compound  space group  case  lab value  method  remark  result
TaNb3TiN5  R3m, rhombohedral  under 4 GPa pressure  -  r2SCAN  -  DOS within ~0.2 eV of EF 0.421 states/eV per atom
Ga3As2Sb  Imm2, orthorhombic  -3% (100) biaxial strain  -  PBEsol  without LO-TO splitting  highest optical phonon frequency at Γ 284 cm^-1
Pt2BeGa  Fm-3m  -  -  SevenNet-0 (machine-learned potential)  without LO-TO splitting  highest optical phonon frequency at Γ 138 cm^-1
NaCrSe2  R-3m, rhombohedral  shear strain of +3% between the [0001] and [1-100] directions  unstrained NaCrSe2 (R-3m): ordered moment 2.3 μB (for Cr, neutron diffraction)  SCAN  -  max. atomic spin moment ms 3.068 μB
Ca4Cr6WO16  C2, monoclinic  -  -  r2SCAN  -  max. atomic spin moment ms 2.760 μB
δ-TaN  Fm-3m  -  -  PBE  without LO-TO splitting  highest optical phonon frequency at Γ 380 cm^-1
Mo4Cr2CN5  P3m1, trigonal  -2.4% (0001) biaxial strain  -  PBEsol  -  DOS within ~0.4 eV of EF 0.517 states/eV per atom; total energy per atom referenced to zero strain 24.04 meV atom⁻¹; mean in-plane stress σ∥ (positive = tensile) -17.83 GPa
NbSbO5  Cc, monoclinic  -2.4% (001) biaxial strain  -  PBE  -  lattice constant a 12.77 Å; b-axis length 4.764 Å; cell length c 5.606 Å; calculated density 5.887 g/cm³; average nearest-neighbor distance 1.918 Å; distance from antimony to the closest atom in its first coordination shell 1.948 Å
Ga3AlAs4  Pmm2, orthorhombic  +2% (100) biaxial strain  Ga0.75Al0.25As (alloy, F-43m): band gap 1.81 eV (film, 300 K, direct, reflectivity)  HSE06@PBE  -  calculated minimum direct band gap 1.181 eV
HfSiC2  P3m1, trigonal  +2% axial strain along [0001] at fixed cross-section  -  PBEsol  -  mh* (harmonic average over directions) 0.683 mₑ; total energy per atom referenced to zero strain 3.765 meV atom⁻¹; stress along the uniaxial loading direction (positive for tension) 4.840 GPa
PdS2  Pbca  -1% uniaxial strain along [001]  unstrained PdS2 (Pbca): volume 18.99 Å³/atom (diffraction)  PBE+D3(BJ)  -  mean atomic volume 18.1 Å³/atom
WMoS2Se2  Pm, monoclinic  ε_biax = +3% in the (001) plane, all other strains zero  -  r2SCAN+D3(BJ)  -  total energy per atom referenced to zero strain 26.64 meV atom⁻¹; mean in-plane stress σ∥ (positive = tensile) 7.139 GPa